Calculated properties

Compound, Symmetry, Case, Method, Volume [Å³/atom], experiment
NbO, Pm-3m, at 2.5 GPa, GGA-PBEsol, 12.2, NbO (Pm-3m) at ambient pressure: volume 12.44 Å³/atom (diffraction)
Ti4C5, I4/m, -, r2SCAN+SOC, 11.2, -
Cu2SiSe3, Imm2, -, LDA, 20.4, -
MnCuZn6, P4/mmm, -, HSE, 14.4, -
SrLa, P4/nmm, -, revTPSS, 43.6, -
Cs2PtH4, I4/mmm, -, r²SCAN, 24.3, -
CdZn3Se2Te2, Pm, -, Stillinger-Weber (force field), 26.8, -
Ga3P3Te4Se2, P-1, -, GGA-PBEsol, 22.5, -
CdSn4Se5, I4/m, -, vdW-DF, 29.8, -
A15 V3Sb, Pm-3n, -, AM05, 14.4, volume 15.07 Å³/atom (diffraction)
Ta10AgAu, C2/m, -, r2SCAN-L, 18.0, -
BiO2, C2/c, under uniaxial strain of +1% in the [001] direction, LDA, 14.0, unstrained BiO2 (C2/c): volume 13.98 Å³/atom (diffraction)
Ni2AuGa, P4/mmm, biaxially strained by -2.4% in the (001) plane, r2SCAN-L, 12.9, -
SrRhAl4Si2, P4/mmm, -, PET-OMat-S (machine-learned potential), 18.8, -
TlAs, P4/nmm, -, rev-vdW-DF2, 25.7, -
Co5Ge, P2/m, -, HSE, 11.9, -